First-principles data

Task: estimate the DFT (r2SCAN) result for low-cristobalite AlPO<sub>4</sub> (C222<sub>1</sub>, orthorhombic) (remark: without LO-TO splitting).
Answer: highest zone-center phonon 1222 cm⁻¹

Task: estimate the DFT-PBEsol result for Zr<sub>2</sub>AgAuZn<sub>2</sub> (P-6m2, hexagonal) (pressurized to 2.5 GPa) (remark: without LO-TO splitting).
Answer: highest zone-center phonon 237 cm⁻¹

Task: estimate the PET-OMat-S (machine-learned potential) result for PdPtNi2Ge2 (P4mm) (remark: without LO-TO splitting).
Answer: highest zone-center phonon 280 cm⁻¹

Q: What does PET-OMAD-S (machine-learned potential) give for MoC (Cmcm) (remark: without LO-TO splitting)?
A: The highest zone-center phonon is 568 cm⁻¹.

As measured, unstrained Ge3N4 (Fd-3m) has a highest zone-centre phonon of 854 cm⁻¹ (polycrystal, Raman).
Task: estimate the DFT-PBEsol result for β-Ge3N4 (P63/m) (-1% biaxial strain in the (10-10) plane) (remark: without LO-TO splitting).
Answer: highest zone-center phonon 905 cm⁻¹

Task: estimate the DFT-PBEsol result for ScInPbCl<sub>6</sub> (P312, trigonal) (remark: without LO-TO splitting).
Answer: highest zone-center phonon 270 cm⁻¹

Task: estimate the PET-MAD-S 1.6 (machine-learned potential) result for RhPdCuAl (F-43m, cubic) (pressurized to 3 GPa) (remark: without LO-TO splitting).
Answer: highest zone-center phonon 291 cm⁻¹

Task: estimate the DFT-PBEsol result for Ni<sub>4</sub>InAl<sub>3</sub> (P4/mmm, tetragonal) (remark: without LO-TO splitting).
Answer: highest zone-center phonon 374 cm⁻¹

Task: estimate the DFT (r2SCAN) result for Sc<sub>3</sub>In<sub>3</sub>TiSe<sub>8</sub> (R-3m, rhombohedral) (remark: without LO-TO splitting).
Answer: highest zone-center phonon 284 cm⁻¹

Experiment gives unstrained ZnTe (zinc blende, F-43m) a highest zone-centre phonon of 177 cm⁻¹ (single crystal, 300 K, off-resonance Raman).
Q: What does DFT (r2SCAN) give for ZnTe (F-43m) (+1.5% shear strain between [110] and [001]) (remark: without LO-TO splitting)?
A: The highest zone-center phonon is 178 cm⁻¹.

Q: What does r2SCAN+D3(BJ) give for ZnHfO<sub>3</sub> (R3c, rhombohedral) (remark: without LO-TO splitting)?
A: The highest zone-center phonon is 765 cm⁻¹.

Task: estimate the PET-OMAD-S (machine-learned potential) result for Y<sub>3</sub>Ag<sub>2</sub> (Cmmm, orthorhombic) (remark: without LO-TO splitting).
Answer: highest zone-center phonon 159 cm⁻¹